DFT results

ordered Ta₀.₅Nb₀.₅Co₃ (P-6m2) (+2.4% uniaxial strain along [1-100]) was studied in SevenNet-0 (machine-learned potential), where its cell volume per atom equals 12 Å³/atom.
CdHgSSe (R3m) (+1.6% uniaxial strain along [0001]) was studied in PBEsol, where its cell parameter a equals 4.214 angstrom, its lattice constant c equals 21.04 angstrom, its calculated density equals 6.526 g/cc, its mean nearest-neighbour distance equals 2.567 angstrom, its min. S–1NN distance equals 2.536 angstrom and its first-shell S bond distance (max.) equals 2.573 angstrom.
When unstrained K2PtBr6 (Fm-3m) is measured, the volume is 30.80 Å³/atom (diffraction). Within LDA, vacancy-ordered double perovskite K2PtBr6 (Fm-3m) (-1.5% biaxial strain in the (001) plane) is found to have a cell volume per atom of 27 Å³/atom.
Within PBE, In₂GaAsSb₂ (P3m1) is found to have a cell volume per atom of 32 Å³/atom.
Within PET-MAD-S 1.6 (machine-learned potential), MgNi₂P (Pnma) (-1% uniaxial strain along [001]) is found to have an elastic strain energy of 0.450 meV per atom and a uniaxial stress σ (positive in tension) of -1.140 GPa.
Within PBE, TiMo3N2 (Imm2) (+2% biaxial strain in the (001) plane) is found to have a cell parameter a of 4.330 angstrom, a length of lattice vector b of 4.348 angstrom, a lattice constant c of 7.859 angstrom, a calculated density of 8.164 g/cc, a mean nearest-neighbour distance of 2.069 angstrom and a min. Mo–1NN distance of 2.071 angstrom.
Within PET-OMat-S (machine-learned potential), Bi₂SiO₅ (Cmc2₁) is found to have a cell volume per atom of 14 Å³/atom.
FeSe (F-43m) was studied in LDA (remark: not the ground state), where its magnetization M equals 0.1 μB/atom.
Within PET-OMat-S (machine-learned potential), TaCrMo4N6 (P3m1) is found to have a Voigt–Reuss–Hill shear modulus of 191.9 GPa, a Hill Young's modulus E_H of 479.0 GPa, a c11 of 471.6 GPa, a c12 of 174.7 GPa, a c13 of 232.3 GPa and a c33 of 700.0 GPa.
Within PBEsol, a sheet of NbCoTe2 (-1% biaxial strain in its plane) is found to have a lowest zone-center optical phonon frequency (negative if imaginary) of 49.43 cm^-1.
Within LDA, Mg₂TiGeO₆ (R3) (-0.5% uniaxial strain along [0001]) is found to have a directionally averaged hole effective mass (harmonic mean) of 1.496 m_e, an elastic strain energy of 0.233 meV per atom and a uniaxial stress σ (positive in tension) of -1.252 GPa.
Within MACE-MPA-0 (machine-learned potential), CsLaSn2O6 (I-42m) is found to have a cell volume per atom of 14 Å³/atom.
Within HSE06, ordered InP₀.₅As₀.₅ (I-42d) (+1.5% uniaxial strain along [001], other dimensions held) is found to have a theoretical lowest direct bandgap of 0.547 eV.
An ultrathin sheet of W₂Mo₂S₅Se₃ (+1.2% uniaxial strain in its plane, at right angles to a shortest lattice vector) was studied in MS2 (remark: doubtful), where its IP equals 5.5 eV.
Within LDA, ordered NiGa₀.₅Al₀.₅ (Fm-3m) is found to have a ΔE_f of -0.6 eV atom⁻¹.
Within PET-MAD-S 1.6+D3(BJ) (machine-learned potential), Ga₄TeSeS₂ (P3m1) (-2% biaxial strain in the (0001) plane) is found to have an elastic strain energy of 7.393 meV per atom and a ⟨σ_∥⟩ (tension positive) of -2.535 GPa.